Q: What does PET-OMat-S (machine-learned potential) give for AlIn₂AsSb₂ [No. 22] (-3% biaxial strain in the (001) plane)?
A: The strain energy per atom is 14.97 meV per atom and the direction-averaged in-plane stress σip (positive for tension) is -3.171 GPa.

Q: What does WC give for Ga₅PAs₄ [No. 160] (remark: doubtful: it includes the strain energy of another functional's geometry)?
A: The heat of formation is -0.3 eV atom⁻¹.

Q: What does GGA-PBE give for Pd₃Ni₅ [No. 139] (-0.5% biaxial strain in the (001) plane)?
A: The D(E) averaged from about 0.2 eV below to about 0.2 eV above EF is 1.649 states/eV per atom, the spin polarization near EF is -80.39 %, the maximum site-projected spin moment is 0.856 Bohr magnetons, the strain energy per atom is 0.528 meV per atom and the direction-averaged in-plane stress σip (positive for tension) is -1.097 GPa.

Task: estimate the WC result for a 2D sheet of hafnium(IV) oxide (HfO₂).
Answer: electron band mass 1.43 m_0

Q: What does DFT-LDA give for SrPbSnTiO6 [I-4] (-1.5% biaxial strain in the (100) plane)?
A: The atomic volume is 12 Å³ per atom.

Q: What does GGA-PBEsol give for Hg₂Ru₂O₇ [No. 227] (remark: doubtful: it includes the strain energy of another functional's geometry)?
A: The heat of formation is -0.8 eV atom⁻¹.

Experimentally, CaNb2O6 (Pbcn) has a = 14.986, b = 5.748, c = 5.225 Å (powder, X-ray diffraction, on the paper's own axes). Experimentally, unstrained CaNb2O6 (orthorhombic, Pbcn) has a density of 4.7 g/cm³ (single crystal, directly measured, not X-ray, direct density measurement).
Q: What does DFT-LDA give for CaNb2O6 [Pbcn] (+1.5% biaxial strain in the (001) plane)?
A: The a is 15.07 Å, the unit-cell edge length b is 5.723 Å, the cell parameter along the c axis is 5.097 Å, the density is 4.863 g/cm3, the average nearest-neighbor distance ⟨dNN⟩ is 1.907 Å and the minimum distance from O to its nearest neighbors is 1.787 Å.

Task: estimate the MACE-MPA-0+D3(BJ) (machine-learned potential) result for In₃CaNaP₄ [No. 215].
Answer: K0 54 GPa

Q: What does RPBE give for HfMo2N3 [P63/mmc]?
A: The calculated energy gap is 0.0 eV.

Task: estimate the HSE result for AlRbPBr [No. 9] (+1.5% biaxial strain in the (100) plane).
Answer: calculated energy gap 2.8 eV

Task: estimate the MACE-MPA-0 (machine-learned potential) result for AlGaSe₃ [No. 8].
Answer: GH 16.26 GPa, Young's modulus (Voigt–Reuss–Hill average) 42.73 GPa, VRH Poisson's ratio 0.314, longitudinal sound speed in the polycrystalline material 3.548 km s⁻¹, transverse wave speed cT in a polycrystalline solid 1.847 km s⁻¹ and Debye temperature ΘD from the average sound velocity 215.6 K

Q: What does GGA-PBEsol give for Sn₄CuFe₆ [No. 166]?
A: The heat of formation is 0.1 eV atom⁻¹.

Q: What does HSE06@PBE give for Al₂PAs [No. 8] (+0.8% biaxial strain in the (001) plane)?
A: The calculated energy gap is 2.2 eV.

In the lab, Au (Fm-3m) shows a volume of 16.88 Å³/atom (293 K, diffraction).
Q: What does SCAN give for Au [Fm-3m]?
A: The atomic volume is 17 Å³ per atom.

Task: estimate the PBE+D3(BJ) result for PtVS₂Se₂ [No. 164] (-0.8% biaxial strain in the (0001) plane).
Answer: atomic volume 19 Å³ per atom

Q: What does LAK give for Ce2YScO6 [P3m1] (at 8 GPa)?
A: The maximum site-projected spin moment is 0.981 Bohr magnetons.